Calculated properties

BiSbSTe<sub>2</sub>, nanosheet, parallel bilayer, Te-on-S stacking by r2SCAN+D3(BJ) → binding energy of the two layers 0.183 J/m²
NiPtAg<sub>2</sub>Cu<sub>4</sub> (#123), (2,2) superlattice by DFT (PBEsol) → formation energy 0.1 eV/atom
BaLaAl2Si2 (P6/mmm), 2 + 2 superlattice by PET-OMAD-S (machine-learned potential) → elastic constant C44 33.92 GPa
GeSi<sub>2</sub> (#141) by DFT (PBEsol) → shear modulus (Hill average) 58.81 GPa, Young's modulus (Hill average) 143.5 GPa, elastic constant C11 173.0 GPa, elastic constant C12 28.62 GPa, elastic constant C13 56.05 GPa, elastic constant C33 142.2 GPa
Zn<sub>4</sub>S<sub>2</sub>TeSe (#121) by DFT (PBEsol) → density 5.012 g/cm³, mean distance to the nearest neighbour 2.395 Å, lattice constant a 5.612 Å, lattice constant c 11.20 Å, mean distance from Zn to its 4 nearest neighbours 2.431 Å
B<sub>2</sub>TaNbO<sub>8</sub> (#119), (1,1) superlattice by DFT (PBEsol) → formation energy -2.8 eV/atom
CuNi<sub>2</sub>Ge<sub>2</sub> (#51) by DFT (PBE) → density 8.123 g/cm³, mean distance to the nearest neighbour 2.446 Å, lattice constant a 5.053 Å, lattice constant b 3.888 Å, lattice constant c 6.789 Å
Cr2Se2Te, sheet, two layers, parallel, Te over a deeper Se by DFT-LDA (remark: doubtful) → work function 5.4 eV
α-ThSi2-type lanthanum disilicide by r2SCAN meta-GGA → formation energy -0.7 eV/atom; vs experiment: formation enthalpy -44.4 kcal/mol (298 K)
Pd<sub>2</sub>SnPtTe<sub>4</sub> (#6), (1,1) superlattice by DFT (PBEsol) → density 9.171 g/cm³, mean distance to the nearest neighbour 2.652 Å, lattice constant a 6.896 Å, lattice constant b 4.107 Å, lattice constant c 7.041 Å, β of the conventional cell 109.7 °
SrAl4 (I4/mmm) by DFT (PBEsol) → volume 22 Å³/atom
Sb2SSeTe, sheet, two layers, parallel, Te over S by PBE+D3 (remark: doubtful: the gap is so narrow that the bands may be crossed or inverted) → calculated smallest direct gap 0.247 eV
hexagonal InGaO<sub>3</sub> by MACE-MPA-0 (machine-learned potential) → volume 12 Å³/atom; vs experiment: volume 11.42 Å³/atom (diffraction)
GdLaO<sub>3</sub> (#156) by DFT (PBE) → net magnetic moment 1.4 μB/atom
LaLuY2O6 (P3m1), 2 + 2 superlattice by DFT (PBE) → density 6.876 g/cm³, mean distance to the nearest neighbour 2.305 Å, lattice constant a 3.717 Å, lattice constant c 23.72 Å, mean distance from La to its 7 nearest neighbours 2.486 Å, mean distance from Lu to its 7 nearest neighbours 2.359 Å
WMoSeSTe<sub>2</sub> (#156), (2,2) superlattice by PBE+D3(BJ) → volume 21 Å³/atom